First-principles data

Compound	Space group	System	Theory	Remark	Calculated band gap [eV]	lab value
Cd2SSe	R3m	+1% biaxial strain in the (0001) plane	HSE06@PBE	-	1.55	-
CuI2	P4/mmm	-	SCAN	-	0.00	-
BiSbSe2I2	Pmn21	-	HSE06@PBE	-	1.99	-
Hf2ZrS2Se4	-	freestanding sheet, under an in-plane biaxial strain of +2%	r²SCAN	-	1.20	-
In3GaTe3Se	Immm	+1.6% uniaxial strain along [100]	r²SCAN	-	0.00	-
WNi	P4/mmm	+1.6% equibiaxial strain in (001), other strain components zero	LDA+SOC	-	0.00	-
Mg3SnO4	Cm	-	DFT-LDA	-	2.07	-
LaCuOSe	P4/nmm	ε_biax = +1% in the (001) plane	HSE03	-	2.47	unstrained LaCuOSe (P4/nmm): band gap = 2.82 eV
ordered Mo0.75W0.25S1.25Se0.75	P3m1	-	GFN1-xTB (tight binding)	doubtful: it relaxed to a cell whose proportions differ from the given one's by over 8%	0.66	-
fluorite-type Al2Cu	-	ε_biax = +0.5% in the (111) plane	WC	-	0.00	unstrained Al2Cu (Al2Cu type, I4/mcm): band gap = 0 eV (a metal, no gap)
Cs2SiF6	Fm-3m	+2% uniaxial strain along [111]	GW (G0W0 from PBEsol)	-	11.06	-
PbSiPSb	R3m	using the PbSiAsSb cell parameters	LAK	-	1.04	-
fcc Ca	-	-	AM05	-	0.00	band gap = 0 eV (fcc, a metal, no gap)
NbTi2MoN4	P4/mmm	at 8 GPa	r²SCAN	-	0.00	-
MoSe2	-	sheet	DFT-LDA	-	1.63	-
ordered BaZr0.5Ti0.5O3	Fm-3m	uniaxial strain ε = -1% along [111]	GGA-PBE	-	2.29	unstrained BaZr0.5Ti0.5O3 (alloy, Pm-3m): band gap = 3.3 eV (diffuse reflectance)
CsSbI4	Cmmm	-	PBE0	-	2.73	-
ordered Ta0.75Nb0.25C	Cmmm	uniaxial strain ε = -1% along [010]	rev-vdW-DF2	-	0.00	-
rutile-type IrO2	-	+1.5% equibiaxial strain in (110), other strain components zero	GGA-PBE	-	0.00	unstrained IrO2 (rutile, P42/mnm): band gap = 0 eV (metallic, no gap)
ordered CuGeSeTe0.5S0.5	Pm	-	rVV10	-	0.00	-
LiAlTe2	R3m	-	GGA-PBE	-	0.30	-
L12 TiPd3	Pm-3m	-	r²SCAN	-	0.00	-
ordered Hg0.5Zn0.5Te	Pmn21	using the PbZnTe2 cell parameters	GGA-PBE	-	0.95	-
ordered HgS0.25Se0.25Te0.5	P3m1	-	LAK	-	0.00	-
ordered Hf0.5Ti0.5O2	P-4m2	-	GW (G0W0 from PBE)	-	3.85	Hf0.5Ti0.5O2 (orthorhombic, Pbcn): optical gap = 3.42 eV (film, as deposited, indirect allowed transition, XPS Hf:Ti 0.48:0.52, optical absorption)
Sc4Al3N7	R-3m	R-3m atomic arrangement with 29% mixed pairs	r2SCAN0	-	2.46	-
ordered Hf0.5Zr0.5GeO4	Cm	-	r²SCAN	-	3.33	-
InS	R3m	using the InSe cell parameters	HSE06@PBE	-	0.88	unstrained InS (orthorhombic, Pnnm): band gap = 1.9 eV
ordered Zr0.25Ti0.75N	C2/m	-	TPSS	-	0.00	-
CdZn5O6	Cm	-	HSE	-	2.03	-
rhombohedral In2O3	-	ε_biax = +1% in the (11-20) plane	HSE06@PBE	-	2.56	unstrained In2O3 (corundum (α), R-3c): optical gap = 3.7 eV
TiO2	Pnma	+1.5% shear strain between [100] and [001]	HSE	-	4.75	unstrained TiO2 (anatase, I41/amd): band gap = 3.2 eV (bulk)